First-principles data

Q: What does GGA-PBE give for Zr$_2$Ti$_3$N$_5$ (space group R$\bar{3}$m) (-2% uniaxial strain along [1-100])?
A: The volume is 11 Å³/atom.

Q: What does PW91 give for cubic LaAlO3 (space group Pm-3m) (-1.6% uniaxial strain along [111])?
A: The volume is 11 Å³/atom.
When unstrained LaAlO3 (Pm-3m) is measured, the volume is 11.08 Å³/atom (diffraction).

Task: estimate the GGA-PBEsol result for cubic SrSnO3 (space group Pm-3m).
Answer: volume 13 Å³/atom
When SrSnO3 (Pnma) is measured, the volume is 13.07 Å³/atom (diffraction).

Task: estimate the r²SCAN result for SnGe (space group P6$_3$mc) (-0.8% uniaxial strain along [11-20]).
Answer: volume 29 Å³/atom

Q: What does DFT-LDA give for NbTiSe$_2$Te$_2$ (space group P3m1)?
A: The volume is 23 Å³/atom.

Q: What does GGA-PBE give for rock-salt NiO (-1.2% biaxial strain in the (001) plane) (remark: not the ground state)?
A: The volume is 9 Å³/atom.
When unstrained NiO (Fm-3m) is measured, the volume is 9.11 Å³/atom (diffraction).

Q: What does GGA-PBE give for Rb$_2$PdC$_2$ (space group P$\bar{3}$m1)?
A: The volume is 27 Å³/atom.
In the lab, it shows a volume of 26.30 Å³/atom (diffraction).

Task: estimate the PET-OMAD-S (machine-learned potential) result for Zr$_3$TiN$_4$ (space group Pmmm) (-1.6% biaxial strain in the (010) plane).
Answer: volume 11 Å³/atom

Q: What does GGA-PBE give for Sc$_5$InN$_6$ (space group P2/m)?
A: The volume is 12 Å³/atom.

Q: What does GGA-PBEsol give for YSc$_2$AlN$_4$ (space group Fmmm)?
A: The volume is 11 Å³/atom.

Q: What does GGA-PBEsol give for Bi$_4$PO$_4$I (space group C2/m) (-1% biaxial strain in the (010) plane)?
A: The volume is 19 Å³/atom.

Q: What does PET-OMAD-S (machine-learned potential) give for Sn4ZnSe5 (space group I4/mmm) (at 1 GPa)?
A: The volume is 24 Å³/atom.

Task: estimate the PET-MAD-S 1.6 (machine-learned potential) result for trigonal GeSb$_2$Te$_4$.
Answer: volume 30 Å³/atom

Task: estimate the EAM (force field) result for TiMoCo$_4$ (space group F$\bar{4}$3m).
Answer: volume 13 Å³/atom

Q: What does GGA-PBE give for In$_2$YAlN$_4$ (space group P3m1) (+1.5% biaxial strain in the (0001) plane)?
A: The volume is 15 Å³/atom.

Task: estimate the PET-OMAD-S+D3(BJ) (machine-learned potential) result for TiSn$_3$S$_5$Se$_3$ (space group P3m1) (-2.4% uniaxial strain along [1-100]).
Answer: volume 21 Å³/atom

Task: estimate the SCAN result for TiTaCo6 (space group P4/mmm).
Answer: volume 11 Å³/atom

Q: What does MEAM (force field) give for wurtzite AlN (space group P63mc)?
A: The volume is 10 Å³/atom.
When it is measured, the volume is 10.43 Å³/atom (diffraction).

Task: estimate the PET-OMat-S (machine-learned potential) result for NaNbO$_3$ (space group R3m) (+2.4% biaxial strain in the (11-20) plane).
Answer: volume 13 Å³/atom
Measurements on unstrained NaNbO3 (Pbcm) find a volume of 11.92 Å³/atom (diffraction).

Task: estimate the PBE+D3(BJ) result for CdI2-type PtSe$_2$.
Answer: volume 20 Å³/atom
Experimentally, it has a volume of 20.18 Å³/atom (diffraction).

Q: What does PET-OMat-S (machine-learned potential) give for corundum-type V$_2$O$_3$ (space group R$\bar{3}$c) (+1.5% uniaxial strain along [0001])?
A: The volume is 11 Å³/atom.
When unstrained V2O3 (R-3c) is measured, the volume is 9.86 Å³/atom (diffraction).

Q: What does GGA-PBEsol give for SnSi3C4 (space group P-43m) (at 8 GPa)?
A: The volume is 11 Å³/atom.

Q: What does rev-vdW-DF2 give for CsKSnCl6 (space group F-43m) (-0.8% uniaxial strain along [001])?
A: The volume is 30 Å³/atom.

Task: estimate the AM05 result for SrTi$_2$SnO$_6$ (space group P4/mmm) (at 3 GPa).
Answer: volume 12 Å³/atom